First-principles data

compound, space group, system, theory, remark, result, expt.
SnGe4Te4Se, "R3m, No. 160", -, vdW-DF-cx, -, net magnetization 0.0 μB per atom, -
Ba2Ag3In, "Cm, No. 8", -, r2SCAN, -, average volume per atom 29 A^3/atom, -
Zr3Te2(001) slab, "I4/mmm, No. 139", -, r2SCAN, -, E_vac − EF 4.2 eV, -
γ-trititanium pentaoxide, "C2/c, No. 15", -, r²SCAN+U, -, enthalpy of formation -3.2 eV per atom, Ti3O5 (C2/m): formation enthalpy -2459.4 kJ/mol (298 K)
orthorhombic iron disilicide, -, -, r2SCAN, -, average volume per atom 12 A^3/atom, volume 12.54 Å³/atom (diffraction)
PbGeS2, "Pmc2_1, No. 26", -, HSE06, -, calculated minimum direct band gap 1.80 eV; calculated band gap including spin-orbit coupling 1.14 eV, -
Hf5Ga3(0001) slab, "P6_3/mcm, No. 193", -, r2SCAN, -, E_vac − EF 3.6 eV, -
RbLiNd2Mo4O16, C2/c, -, HSE06, 4f levels left out, calculated E_gap 4.8 eV, -
Th, Fm-3m, (331) surface, r2SCAN, -, E_surf 1.3 J/m2, -
Mg2Ag3Ga, "Cmmm, No. 65", -, r2SCAN, -, density 7.00 g/cm³; E_compound − E_competing phases 23 meV per atom; cohesive energy 2.61 eV per atom; density of states at the Fermi level 0.26 per eV per atom, -
MgCdZn2S4, "Pc, No. 7", -, r2SCAN, -, K0 68 GPa, -
In2AsP, P-4m2, (112) surface, RPBE, -, RPBE adsorption energy of H 0.31 eV, -
8H-zinc monosulfide, -, -, "a hybrid's calculation of manganese's light (HSE06 ΔSCF on r²SCAN+U's structure, scaled to measurement)", -, emission energy Eem of Mn²⁺ 2.1 eV, -
Ba7Sr8MoO16, "C2/m, No. 12", -, r2SCAN, -, net magnetization 0.0 μB per atom, -
tetradymite-type Sb2Te2Se, -, -, r²SCAN+rVV10, -, "E_exfol 19.3 meV/Å^2; ionisation energy of a free-standing layer 5.102 eV; total magnetic moment per area of an isolated single layer 0 μB per nm²; calculated ΔE (lowest direct gap − fundamental gap, free-standing 1L) 0.22 eV; calculated band gap shift of the free-standing single layer relative to the bulk 0.65 eV", -
Pd25Ge9(10-10) slab, "P-3, No. 147", -, r2SCAN, -, r2SCAN-calculated hydrogen adsorption energy ΔE_H -0.50 eV; ΔE_ads(CO) at the r²SCAN level -1.716 eV; difference in adsorption energy (H minus CO) at the r2SCAN level 1.21 eV, -
NaLi2CrO4, "I-42m, No. 121", -, r²SCAN+U, -, calculated minimum direct band gap 0.81 eV, -
GaNbO4, Cmmm, -, r2SCAN, -, K0 212 GPa, -
D019 WIr3(10-13) slab, "P6_3/mmc, No. 194", -, PBEsol, -, E_vac − EF 5.0 eV, -
NaAc3Pt8, R3m, -, r2SCAN, -, average volume per atom 20 A^3/atom, -
BaBe(PO4)F, "Cc, No. 9", -, r2SCAN, -, K0 79 GPa, -
Zr2CoCuGe2, P21/m, -, r2SCAN, -, shear modulus μ 78 GPa; Young's modulus 199 GPa, -
TaRu3, P-6m2, -, r2SCAN, -, enthalpy of formation 0.0 eV per atom, -
ErTa7O19, P-6c2, -, r2SCAN, -, K0 202 GPa, -
Gd3Y5O12, "P1, No. 1", Sr interstitial defect, r2SCAN, -, Sr binding energy (one added atom) -4.19 eV; volume occupied by a single inserted Sr atom 19.6 Å3; change in total magnetization of the cell upon insertion of one Sr atom 0.00 μB, -
Bi3Te, "Pmm2, No. 25", -, r²SCAN+rVV10, -, average volume per atom 34 A^3/atom, -
NiOsSb4, P2/m, (101) surface, r²SCAN+rVV10, -, E_surf 1.1 J/m2, -
Zr2GaC, "P6_3/mmc, No. 194", -, LDA, -, calculated E_gap 0.0 eV, -
Mg3Hg12RuS16, "Fmm2, No. 42", -, r²SCAN+rVV10, -, density 6.58 g/cm³; E_compound − E_competing phases 140 meV per atom; cohesive energy 2.61 eV per atom, -
Hf4N3(10-11) slab, "R3m, No. 160", -, r2SCAN, -, r2SCAN-calculated hydrogen adsorption energy ΔE_H -1.51 eV, -
Ba8Ca3Nb5O24, I4/mmm, -, r2SCAN, -, enthalpy of formation -3.2 eV per atom, -
BaSrMgSi2O7, "P2_1, No. 4", -, r2SCAN, -, shear modulus μ 46 GPa; Young's modulus 117 GPa, -